Calculated properties

| Crystal | Symmetry | Case | Functional | Magnetic moment per atom [μ_B/atom] | measured |
|---|---|---|---|---|---|
| Cs2MnV4O13 | #107 | - | r²SCAN | 0.15 | - |
| MnFePd6 | #225 | - | PBEsol | 1.11 | - |
| Sr2RuFeO6 | #123 | - | PBEsol | 0.44 | - |
| CoPd | R-3m | - | RPBE | 1.07 | CoPd (Fm-3m): saturation moment per atom = 1.16 μB (extrapolated to 0 K and infinite field, magnetic induction) |
| TiVI6 | P-31m | +0.5% uniaxial strain along [0001] | PBE+D3(BJ) | 0.33 | - |
| Cu2SnO4 | #227 | - | LDA | 0.00 | - |
| FeCoPdCu | #47 | biaxially strained by +3% in the (001) plane, cell otherwise fixed | LAK | 1.36 | - |
| Ni2Si (dinickel silicide) | #225 | fixed Pd2Si cell | PBE | 0.00 | - |
| TiV4Si3 | #140 | - | PBE | 0.00 | - |
| BiRuAl2O6 | #146 | fixed BiRuFe2O6 cell | PBEsol | 0.10 | - |
| CuMnP | #189 | - | WC | 0.53 | - |
| Co2FeAl | Cmcm | - | PBE+D2 | 1.24 | Co2FeAl (L2_1 Heusler, partly disordered, Fm-3m): saturation moment per atom = 1.323 μB (SQUID magnetometry) |
| Ca6ZnCoTi2O12 | #155 | - | PBEsol | 0.14 | - |
| BaAgV2F11 | #87 | - | r²SCAN | 0.13 | - |
| MnSe (manganese monoselenide) | #119 | -1% isotropic strain within the (110) plane | SCAN | 0.00 | - |
| Rb2B2VO6 | #166 | - | PBE+U | 0.09 | - |